Computed values

rock-salt sodium fluoride [Fm3̄m, No. 225] was studied in DFT (PBEsol) (remark: without LO-TO splitting), where its ω_max(Γ) equals 243 cm⁻¹. In the lab, NaF (Fm-3m) shows a highest zone-centre phonon of 250.5 cm⁻¹.
Within DFT (PBEsol), PbF2 [Fm-3m] (at 15 GPa) is found to have an average volume per atom of 14.8 Å3/atom. Measurements on PbF2 (Fm-3m) at ambient pressure find a volume of 17.38 Å³/atom (diffraction).
tetragonal NbAlC [P4/nmm, No. 129] was studied in r2SCAN+SOC, where its calculated bandgap energy equals 0.00 eV.
Within PET-OMAD-S (machine-learned potential), zinc-blende boron nitride (remark: without LO-TO splitting) is found to have an ω_max(Γ) of 1025 cm⁻¹. Measurements on BN (F-43m) find a highest zone-centre phonon of 1055 cm⁻¹ (zinc blende, UV Raman).
hexagonal TiNbN₂ [P6̄m2, No. 187] was studied in PET-OMAD-S (machine-learned potential), where its average volume per atom equals 10.1 Å3/atom.
tetragonal In₂AlN₃ [I4̄m2, No. 119] was studied in DFT (PBEsol), where its density equals 6.062 g cm⁻³, its mean distance to the closest neighbouring atom equals 2.037 Å, its lattice constant a equals 3.371 Å, its c equals 14.40 Å and its average nearest-neighbor distance at the 4-coordinate N site equals 2.074 Å.
Within DFT (PBEsol), HfWSi [P3m1] is found to have a compression modulus of 165 GPa.
Within r2SCAN meta-GGA, B2 RuAl [Pm-3m] is found to have an elastic Debye temperature θD of 538.6 K.
Within DFT (PBE), half-Heusler HfPtGe [F-43m] (+1% biaxial strain in the (110) plane) is found to have a calculated lowest direct band-gap energy E_dir of 1.125 eV.
Within PET-OMat-S+D3(BJ) (machine-learned potential), TiPdGe [F-43m] (at 5 GPa) is found to have a direction-averaged lattice contribution to the thermal conductivity at room temperature of 30.89 W m⁻¹ K⁻¹ and an average lattice thermal conductivity of the isotopically pure crystal at room temperature of 32.96 W m⁻¹ K⁻¹.
Within DFT (PBEsol), rock-salt barium telluride [Fm3̄m, No. 225] (uniaxial [001] strain of +1.5%) is found to have a softest optical mode frequency at q = 0 (negative if unstable) of 84.01 cm⁻¹, a direction-averaged lattice contribution to the thermal conductivity at room temperature of 7.035 W m⁻¹ K⁻¹, an in-plane (⊥ c) lattice thermal conductivity at room temperature of 7.597 W m⁻¹ K⁻¹, a c-axis phonon thermal conductivity κph at room temperature of 5.910 W m⁻¹ K⁻¹ and an average lattice thermal conductivity of the isotopically pure crystal at room temperature of 7.216 W m⁻¹ K⁻¹.
zinc-blende InP [F-43m] (at 4 GPa) was studied in DFT (PBEsol), where its direction-averaged lattice contribution to the thermal conductivity at room temperature equals 53.59 W m⁻¹ K⁻¹ and its average lattice thermal conductivity of the isotopically pure crystal at room temperature equals 54.23 W m⁻¹ K⁻¹. Experiment gives InP (cubic, F-43m) at ambient pressure a thermal conductivity of 70 W/(m K).
tetragonal LuScInN₃ [I4mm, No. 107] was studied in r2SCAN meta-GGA, where its me* equals 0.30 m0.
Within GW (G0W0@PBE), brucite MgH₂O₂ is found to have a calculated lowest direct band-gap energy E_dir of 7.600 eV.
fluorite-type lutetium dihydride was studied in DFT (PBEsol), where its average volume per atom equals 10.2 Å3/atom. When it is measured, the volume is 10.62 Å³/atom (diffraction).
IrPtAg2 [P4/mmm] was studied in DFT (PBEsol), where its formation energy equals 0.34 eV/atom.